Compound; Symmetry; System; measured; Functional; Remark; Result
AsHfI; No. 156; -1% biaxial strain in the (0001) plane; -; PBE+D3(BJ); -; "energy relative to the unstrained cell 1.941 meV/atom; mean in-plane stress, positive in tension -1.131 GPa"
CoFe6Mn; No. 123; -1.5% biaxial strain in the (001) plane; -; TPSS; -; "density of states within about 0.2 eV of the Fermi level 0.653 states/eV per atom; spin polarisation near the Fermi level 17.90 %; largest spin moment on one atom 2.361 μB"
α-zinc phosphide; -; -; band gap 1.5 eV (300 K, direct); HSE06@PBE; -; computed band gap 1.02 eV
lithium cobalt oxide (LiCoO2); No. 123; -; LiCoO2 (R-3m): volume 8.04 Å³/atom (298 K, diffraction); PET-OMat-S (machine-learned potential); -; volume 8.5 Å³/atom
Au2Bi2Cl2NP; No. 160; at 1.5 GPa; -; LDA; -; density of states within about 0.2 eV of the Fermi level 0.322 states/eV per atom
Hg5Se2Te3; No. 8; -; -; PET-OMAD-S (machine-learned potential); -; volume 32.2 Å³/atom
In5Al2PAs6; Imm2; -; -; PBE; -; computed band gap 0.31 eV
Co2Ni5; Immm; -1% uniaxial strain along [100]; -; MEAM (force field); -; volume 10.9 Å³/atom
CrMnO4; No. 65; -; -; LAK; doubtful: it includes the strain energy of another functional's geometry; formation energy -2.16 eV/atom
CdTe2Zn; No. 160; -2.25% biaxial strain in the (0001) plane, other dimensions held; -; PBEsol; -; lowest optical phonon at the zone centre (negative if imaginary) 29.29 cm⁻¹
wurtzite GaN; P63mc; -; static permittivity 8.9 (300 K); r²SCAN+D4; -; static dielectric constant 9.8
trigonal tellurium; -; -1.6% uniaxial strain along [1-100]; unstrained Te (P3221): highest zone-centre phonon 141 cm⁻¹ (Raman at room temperature); SevenNet-l3i5 (machine-learned potential); without LO-TO splitting; highest zone-center phonon 102 cm-1
Ba3FeInO6; No. 167; -; -; PBE+U; -; volume 16.2 Å³/atom
MoC; P63/mmc; -; -; LDA; doubtful: the average over energy may be far from the value at the Fermi level itself, and can even change the other way; density of states within about 0.4 eV of the Fermi level 0.365 states/eV per atom
O6RbSn2Y; No. 121; -; -; PBEsol; -; formation energy -2.13 eV/atom
O4VW; No. 14; -; -; PBE; -; "density of states within about 0.4 eV of the Fermi level 0.551 states/eV per atom; spin polarisation near the Fermi level 28.07 %; largest spin moment on one atom 1.830 μB"